Compound  Symmetry  Theory  Cell volume per atom [Å³ per atom]  experiment
sodium yttrium chloride (Na$_3$YCl$_6$)  R$\bar{3}$  r2SCAN+rVV10  26  Na3YCl6 (P21/c): volume 25.23 Å³/atom (293 K, diffraction)
lithium magnesium technetium nitride (LiMg$_2$TcN$_4$)  Pnma  r2SCAN  13  -